Computed values

Task: estimate the DFT (PBEsol) result for ZrHfSc4Si2O14 (Cm).
Answer: calculated band-gap energy 4.69 eV

Q: What does HSE06@PBE give for KAs4O6I (P6/mmm)?
A: The calculated band-gap energy is 3.40 eV.

Q: What does DFT (PBEsol) give for Nb2Ta3C5 (R-3m) (+0.5% biaxial strain parallel to (0001))?
A: The volume is 11.1 Å³ per atom.

Q: What does PET-OMAD-S (machine-learned potential) give for 2H-GaSb?
A: The volume is 28.5 Å³ per atom.

Q: What does r2SCAN meta-GGA give for Ag5PS4Cl2 (Amm2) (remark: doubtful)?
A: The reciprocal of the direction-averaged inverse hole effective mass is 1.352 m0.

Task: estimate the MACE-MPA-0 (machine-learned potential) result for Sc2SeTe2 (R-3m) (remark: doubtful: it includes the strain energy of another functional's geometry).
Answer: E_f -1.32 eV/atom

Task: estimate the PET-OMat-S (machine-learned potential) result for NiHfF6 (Fm-3m).
Answer: arithmetic mean of the Voigt and Reuss shear moduli 37.22 GPa, Young's modulus (Voigt–Reuss–Hill average) 97.74 GPa, elastic modulus C11 200.9 GPa, elastic modulus C12 30.27 GPa and elastic modulus C44 19.72 GPa

Task: estimate the WC result for NaCl-type InTe (P = 1 GPa).
Answer: average DOS within approximately ±0.2 eV of the Fermi level 0.472 states/eV per atom and ⟨vF⟩ 9.905 10⁵ m/s

Task: estimate the DFT (PBEsol) result for NiFeW4B4 (C2/m) (+3% biaxial strain parallel to (100)).
Answer: first-shell Ni bond distance (max.) 2.116 Å and relative change in the (100) interplanar spacing -1.957 %

Task: estimate the PET-OMat-S+D3(BJ) (machine-learned potential) result for Ga4Se3S (P3m1) (-2% biaxial strain in the (0001) plane).
Answer: volume 22.9 Å³ per atom

Task: estimate the HSE03 result for PbK4I6 (Pbam).
Answer: calculated lowest direct band-gap energy E_dir 3.728 eV

Q: What does r2SCAN+rVV10 give for YNbCS (R3m) (at 3 GPa)?
A: The average DOS within approximately ±0.2 eV of the Fermi level is 0.245 states/eV per atom and the ⟨vF⟩ is 3.321 10⁵ m/s.

Task: estimate the LAK result for HfWFe2 (P4/mmm).
Answer: average DOS within approximately ±0.2 eV of the Fermi level 0.754 states/eV per atom, ⟨vF⟩ 3.113 10⁵ m/s, spin polarization ratio near the Fermi energy 15.33 % and largest atomic spin magnetic moment 2.060 μB

Task: estimate the DFT (PBE) result for Ti3CN2 (P-3m1) ((0001) in-plane biaxial strain of +1.6%, no out-of-plane cell relaxation).
Answer: average DOS within approximately ±0.2 eV of the Fermi level 0.410 states/eV per atom, strain energy Es 9.538 meV per atom and half-trace of the in-plane stress tensor (compression negative) 9.715 GPa

Q: What does DFT (PBE) give for RuCuAl2 (Amm2)?
A: The average DOS within approximately ±0.4 eV of the Fermi level is 0.330 states/eV per atom.

Q: What does DFT (PBE) give for a nanosheet of ZrSSe (remark: without LO-TO splitting)?
A: The highest Γ-point phonon frequency is 311 1/cm.

Task: estimate the DFT (PBEsol) result for La2YLuO6 (P3m1) (P3m1 order with 10% unlike pairs) (remark: doubtful: it includes the strain energy of another functional's geometry).
Answer: E_f -3.47 eV/atom

Q: What does SevenNet-0 (machine-learned potential) give for InBNSb (R3m) (remark: doubtful: it relaxed to a cell whose proportions differ from the given one's by over 8%)?
A: The lowest optical phonon frequency at Γ (imaginary shown as negative) is 65.02 1/cm.

Q: What does PET-OMAD-S (machine-learned potential) give for Hf6CN5 (C2/m) (-1.6% uniaxial strain parallel to [100])?
A: The volume is 11.4 Å³ per atom.

Q: What does DFT (PBEsol) give for TaSiCSn (P3m1) (at 20 GPa)?
A: The volume is 14.6 Å³ per atom.

Task: estimate the MACE-MPA-0 (machine-learned potential) result for Hf2SnPbO6 (P4/mmm).
Answer: volume 14.3 Å³ per atom

Task: estimate the rev-vdW-DF2 result for β-SiBr4 (+1% biaxial strain parallel to (100)).
Answer: volume 33.2 Å³ per atom
As measured, unstrained SiBr4 (P21/c) has a volume of 33.91 Å³/atom (147 K, diffraction).

Task: estimate the DFT (PBE) result for CuMgCaS3 (P-6) (uniaxial ε_[0001] = +3%, ε⊥ = 0).
Answer: calculated band-gap energy 0.00 eV

Task: estimate the SCAN result for Zn4SeTe3 (P3m1) (remark: doubtful: the cell isn't fully relaxed).
Answer: reciprocal of the direction-averaged inverse hole effective mass 0.256 m0

Q: What does DFT-LDA give for Nb2Ti3N5 (R-3m) (P = 6 GPa)?
A: The average DOS within approximately ±0.2 eV of the Fermi level is 0.401 states/eV per atom.

Q: What does PBE+D3 give for Al2B3N4P (Imm2) (+3.38% shear strain between [001] and [100])?
A: The effective mass of electrons is 0.52 m0.

Task: estimate the DFT (PBEsol) result for TiNiGeSi (Pm) (+1.6% biaxial strain in the (001) plane, other dimensions held).
Answer: average DOS within approximately ±0.2 eV of the Fermi level 0.632 states/eV per atom, strain energy Es 6.568 meV per atom and half-trace of the in-plane stress tensor (compression negative) 4.617 GPa

Q: What does MACE-MPA-0 (machine-learned potential) give for RuTiO3 (R3c) (uniaxial ε_[0001] = +2%, ε⊥ = 0)?
A: The strain energy Es is 4.705 meV per atom and the tension-positive uniaxial stress is 7.008 GPa.

Q: What does PBE+U give for Co2MnB2O6 (Pnnm)?
A: The lattice constant a is 4.619 Å, the length of lattice vector b is 5.642 Å and the c lattice constant is 8.470 Å.

Task: estimate the r2SCAN meta-GGA result for L12 SnPt3.
Answer: E_f -0.39 eV/atom
When SnPt3 (Pm-3m) is measured, the formation enthalpy is -200.8 kJ/mol (298 K, direct calorimetry).

Task: estimate the rigid-ion Morse (force field) result for MnSnO3 (R3c) (+2% biaxial strain in the (0001) plane, other dimensions held).
Answer: strain energy Es 10.88 meV per atom and half-trace of the in-plane stress tensor (compression negative) 7.050 GPa

Q: What does PET-MAD-S 1.6 (machine-learned potential) give for GeSiO4 (P21) (+0.75% biaxial strain parallel to (001))?
A: The volume is 14.7 Å³ per atom.